Q: What does vdW-DF2 give for Mg3Tl2Ga3 (C2/m, no. 12)?
A: The density of states within about 0.4 eV of the Fermi level is 0.390 states/eV per atom.

Q: What does PBEsol give for a neutral Sr interstitial in SrMg2Ti2O7 (Imm2) (24-atom cell) (remark: doubtful: the moment doesn't fit the electron count, so bands are partly filled on this k-mesh)?
A: The net spin moment of the cell is 0.509 μB and the largest spin moment on one atom is 0.102 μB.

Task: estimate the TM result for Cd at the Si position (Cd(Si)) in hexagonal Ti5Si3 (site fraction 1/12).
Answer: density of states within about 0.4 eV of the Fermi level 0.724 states/eV per atom

Q: What does SevenNet-0 (machine-learned potential) give for MgS2 (Pa-3, no. 205)?
A: The formation energy is -0.9 eV per atom.

Q: What does HSE06 give for Mg2CdAg3Cu2 (C222, no. 21)?
A: The density of states within about 0.4 eV of the Fermi level is 0.250 states/eV per atom and the energy of mixing from MgAg2Cu and MgCd2Cu in the I4/mmm structure is -17.16 meV/atom.

Task: estimate the PBEsol result for ZrSnPtSe5S (Cm, no. 8) (remark: doubtful: it includes the strain energy of another functional's geometry).
Answer: energy of mixing from ZrSnPtS6 and ZrSnPtSe6 in the Cm structure -0.144 meV/atom

Task: estimate the LDA result for neutral antisite Ga on the N sublattice (Ga(N)) (next to 2 Al and 2 Ga) in GaAl2N3 (I-4m2, no. 119) (supercell size: 54 atoms) (remark: doubtful: the moment doesn't fit the electron count, so bands are partly filled on this k-mesh).
Answer: net spin moment of the cell 1.311 μB and largest spin moment on one atom 0.525 μB

Q: What does HSE06 give for Cd substituting for Ga (site 3 of 3) in ScCu4Ga3O8 (P2/m) (1 in 6)?
A: The calculated widest gap near the Fermi level is 1.836 eV, the calculated gap between filled and empty levels is 0.000 eV, the net spin moment of the cell is 1 μB and the largest spin moment on one atom is 0.295 μB.

Task: estimate the r2SCAN+D3(BJ) result for YGaI (P-3m1).
Answer: volume 29 Å³ per atom

Task: estimate the r2SCAN result for the (101) surface plane of Fe6Co2N (I4/mmm, no. 139) (4.1-Å-thick slab).
Answer: work function 4.7 eV

Q: What does mBEEF give for ScCoPdAl (F-43m, no. 216)?
A: The density of states within about 0.2 eV of the Fermi level is 0.250 states/eV per atom, the mean Fermi velocity is 6.346 10⁵ m/s, the spin polarisation near the Fermi level is 72.89 % and the largest spin moment on one atom is 1.360 μB.

Task: estimate the optB88-vdW result for Ti at the Zr position (Ti(Zr)) (site 1 of 2) in Zr3Ta4C7 (C2/m, no. 12) (site fraction 1/9).
Answer: density of states within about 0.4 eV of the Fermi level 0.280 states/eV per atom

Task: estimate the PBEsol+DMFT result for the (001) surface of ScNi2Ge3 (I4/mmm) (11.9 Å film).
Answer: largest lasting moment of a d shell in the paramagnet 0.071 μB, largest instantaneous moment of a d shell 0.984 μB and mass enhancement of the quasiparticles 1.103

Q: What does HSE06 give for a neutral Zr vacancy in ZrTi4Fe5 (P4/mmm) (40-atom cell)?
A: The density of states within about 0.4 eV of the Fermi level is 0.211 states/eV per atom.

Task: estimate the DD-r2SCANH result for neutral antisite As on the Nb sublattice (As(Nb)) in AsNbO4 (Pc, no. 7) (supercell size: 24 atoms).
Answer: calculated widest gap near the Fermi level 3.566 eV and calculated gap between filled and empty levels 3.566 eV

Q: What does EV93 give for ordered Mg0.5Zn0.5Rh2Ga (P4/mmm, no. 123)?
A: The density of states within about 0.4 eV of the Fermi level is 0.308 states/eV per atom.

Task: estimate the r2SCAN+rVV10+SOC result for the (010) surface of MgCd2S3 (Cmc21) (7.1 Å film) (remark: doubtful: it includes the strain energy of another functional's geometry).
Answer: surface energy 0.6 J/m²

Task: estimate the r2SCAN+SOC result for a neutral vacant Zr site (Va(Zr)) in ordered Zr0.5Ti0.5Fe (P4/mmm, no. 123) (supercell size: 32 atoms) (remark: doubtful: the average over energy may be far from the value at the Fermi level itself, and can even change the other way).
Answer: density of states within about 0.4 eV of the Fermi level 0.489 states/eV per atom

Q: What does HSE06+D3(BJ) give for Janus SnSSe?
A: The calculated widest gap near the Fermi level is 1.674 eV and the calculated gap between filled and empty levels is 1.674 eV.
Measurements on SnSSe (alloy, P-3m1) find a band gap of 1.59 eV (nanostructure, diffuse reflectance).

Task: estimate the r2SCAN result for Zr2Sc16As6P9S3 (P1) (close pair).
Answer: density of states within about 0.4 eV of the Fermi level 0.253 states/eV per atom

Q: What does vdW-DF2 give for Hf at the Nb position (Hf(Nb)) in D022 NbPd3 (I4/mmm, no. 139) (site fraction 1/9)?
A: The density of states within about 0.4 eV of the Fermi level is 0.506 states/eV per atom.

Q: What does r2SCAN give for the (010) surface plane of YSeO3F (P2_1/m, no. 11) (7.0-Å-thick slab)?
A: The ionization energy is 6.9 eV.

Q: What does LDA give for SnPt3S8 (P2/m, no. 10)?
A: The electron effective mass is 0.47 electron masses.

Q: What does PBEsol give for neutral antisite Pd on the Cu sublattice (Pd(Cu)) in LaPd8Cu4 (C2/m, no. 12) (26-atom simulation cell, with respect to the elemental phases)?
A: The formation energy is 0.3 eV.

Q: What does PET-OMAD-S (machine-learned potential) give for CdHgSSe (Pmn21)?
A: The bulk modulus is 54 GPa.

Q: What does optB88-vdW give for Sc3BiN (R-3m, no. 166)?
A: The density of states within about 0.4 eV of the Fermi level is 0.969 states/eV per atom.

Task: estimate the r2SCAN result for the (110) surface plane of ordered Hf0.5Ti1.5CN (P4mm, no. 99) (8.7-Å-thick slab).
Answer: density of states within about 0.2 eV of the Fermi level 0.218 states/eV per atom

Task: estimate the LDA result for the (100) surface of CaInO2Cl (C2/m) (16.2 Å film) (remark: doubtful: it includes the strain energy of another functional's geometry).
Answer: surface energy 0.9 J/m²

Task: estimate the r2SCAN+D3(BJ) result for a two-dimensional (2D) nanosheet of PbMn2I6 (C2/m, no. 12) (1 layer thick).
Answer: ionization energy 6.1 eV

Q: What does r2SCAN give for In at the Cd position (In(Cd)) (next to 3 S and 1 Te) in Cd2Zn4S3Te3 (P3m1, no. 156) (site fraction 1/8) (remark: doubtful: the moment doesn't fit the electron count, so bands are partly filled on this k-mesh)?
A: The calculated gap between filled and empty levels is 0.000 eV.

Q: What does HSE06 give for La2Pd6Zn (P-3m1, no. 164)?
A: The calculated band gap is 0.0 eV.

Q: What does HSE06 give for a thin film exposing the (11-20) face of NiF3 (approximately 10 Å thick, with Br on the outermost F sites)?
A: The ionization energy is 7.4 eV.